Task: estimate the HSE06 result for TiSn3S8 (space group R-3m) (+1% uniaxial strain along [11-20]).
Answer: calculated bandgap energy 1.26 eV

Q: What does PBE+U give for Sr2CaZr2O7 (space group I4mm)?
A: The directionally averaged hole effective mass (harmonic mean) is 1.394 m₀.

Task: estimate the LDA result for TiSn3S4Se4 (space group P3m1) (+0.75% equibiaxial strain in (0001)) (remark: doubtful: the gap is so narrow that the bands may be crossed or inverted).
Answer: calculated bandgap energy 0.03 eV

Q: What does PBEsol give for ordered Zr0.5Ti0.5Si2 (space group Amm2)?
A: The density of electronic states g(E) within roughly 0.2 eV on either side of the Fermi level is 0.229 states/eV per atom.

Task: estimate the PET-OMAD-S (machine-learned potential) result for an atomically thin sheet of ordered WS0.5Se1.5.
Answer: formation enthalpy -0.66 eV atom⁻¹

Task: estimate the PBEsol result for aluminum diboride (space group P6/mmm).
Answer: density of electronic states g(E) within roughly 0.2 eV on either side of the Fermi level 0.125 states/eV per atom

Task: estimate the RPBE result for CuBiS2 (space group Pnma) (remark: doubtful: the k-points may have missed a band edge, or a crossing of bands).
Answer: conduction-band effective mass 0.45 m₀

Q: What does PBE give for B2 VRu (remark: without LO-TO splitting)?
A: The top zone-centre optical mode is 86 1/cm.

Task: estimate the PBE result for ordered Ge0.5Si0.5O2 (space group R-3m) (remark: doubtful).
Answer: lattice constant c 26.76 Å

Task: estimate the r²SCAN result for Al2AsN (space group P4/mmm).
Answer: density of electronic states g(E) within roughly 0.2 eV on either side of the Fermi level 0.118 states/eV per atom

Q: What does r²SCAN give for VCuO4 (space group Imma) (ε_[001] = +3%, uniaxial)?
A: The volume is 11.1 Å3/atom.

Q: What does PBEsol give for Li2CdSiSe4 (space group I-4)?
A: The calculated minimum direct band gap is 2.287 eV.

Task: estimate the PBE+D3(BJ) result for NaLiNbO2 (space group P3m1).
Answer: volume 12.2 Å3/atom

Q: What does PW91 give for SrCaSn2O6 (space group P4/mmm) (remark: doubtful: it includes the strain energy of another functional's geometry)?
A: The formation enthalpy is -2.20 eV atom⁻¹.

Q: What does rSCAN give for AlCu (space group R-3m) (+2.4% uniaxial deformation along [0001], cell otherwise fixed)?
A: The density of electronic states g(E) within roughly 0.2 eV on either side of the Fermi level is 0.289 states/eV per atom and the mean Fermi speed is 9.726 10⁵ m/s.

Q: What does PBE give for MgScSe2I (space group I-4m2)?
A: The formation enthalpy is -1.21 eV atom⁻¹.

Task: estimate the PET-OMat-S (machine-learned potential) result for AuCuSbBi (space group P3m1).
Answer: formation enthalpy 0.00 eV atom⁻¹

Task: estimate the HSE06@PBE result for c-boron nitride.
Answer: calculated bandgap energy 5.87 eV
In the lab, it shows a band gap of 6.4 eV (zincblende, 300 K, indirect).

Task: estimate the PBEsol result for Ge5Si (space group P3m1) (remark: without LO-TO splitting).
Answer: top zone-centre optical mode 381 1/cm

Task: estimate the LDA result for ordered In0.5Ga0.5P (space group Pmn21) ([001]–[100] shear strain: +4.5%).
Answer: calculated minimum direct band gap 0.807 eV
Experiment gives unstrained In0.5Ga0.5P (alloy, F-43m) a band gap of 1.9 eV (295 K).

Task: estimate the r²SCAN result for Ba3BPO3 (space group P63/mmc) (+1% equibiaxial strain in (0001)) (remark: without LO-TO splitting).
Answer: top zone-centre optical mode 1188 1/cm

Q: What does HSEsol give for Zr2GeO6 (space group P-3m1)?
A: The calculated minimum direct band gap is 3.671 eV.

Task: estimate the WC result for ZrTi2VSi4 (space group Pmmm).
Answer: calculated bandgap energy 0.00 eV

Q: What does LDA give for AuO2 (space group Fmmm) (+3% biaxial strain in the (001) plane)?
A: The volume is 14.5 Å3/atom.

Task: estimate the PBEsol result for β-germanium(IV) nitride (space group P63/m) (+0.5% equibiaxial strain in (0001)).
Answer: conduction-band effective mass 0.23 m₀

Task: estimate the MACE-MPA-0 (machine-learned potential) result for Co4Cu3Al7 (space group P3m1) (ε_[11-20] = -0.8%, uniaxial).
Answer: volume 13.0 Å3/atom

Task: estimate the PBE+SOC result for NaCl-type cerium monoxide (-1.5% biaxial strain in (111), no Poisson relaxation) (remark: doubtful).
Answer: density of electronic states g(E) within roughly 0.2 eV on either side of the Fermi level 1.460 states/eV per atom

Task: estimate the PBEsol result for RhCu3 (space group Cmme) (at 2 gigapascals).
Answer: longest Cu bond length in the first coordination shell 3.084 Å and ΔV/V -1.064 %

Task: estimate the PBE result for Rh2CdSn (space group Fm-3m).
Answer: density of electronic states g(E) within roughly 0.2 eV on either side of the Fermi level 0.613 states/eV per atom and mean Fermi speed 3.663 10⁵ m/s

Q: What does PBEsol give for Ti2NbVN4 (space group C2/m) (+3.6% equibiaxial strain in (001))?
A: The longest Ti bond length in the first coordination shell is 2.202 Å and the perpendicular strain ε⊥ along the (001) normal is -2.122 %.

Q: What does PBEsol give for K2CrF4 (space group Fmmm) (remark: not the ground state)?
A: The density is 3.022 g/cm^3, the mean nearest-neighbour distance is 2.182 Å, the unit cell dimension a is 5.993 Å, the lattice parameter b is 5.994 Å, the lattice constant c is 12.62 Å and the mean distance between the chromium site and the 6 closest atoms is 2.068 Å.

Task: estimate the PBE result for Li2ZnSnS4 (space group I-42m) (+1.5% uniaxial strain along [100], other dimensions held).
Answer: mean nearest-neighbour distance 2.406 Å, smallest first-neighbour distance of tin 2.442 Å and longest Sn bond length in the first coordination shell 2.442 Å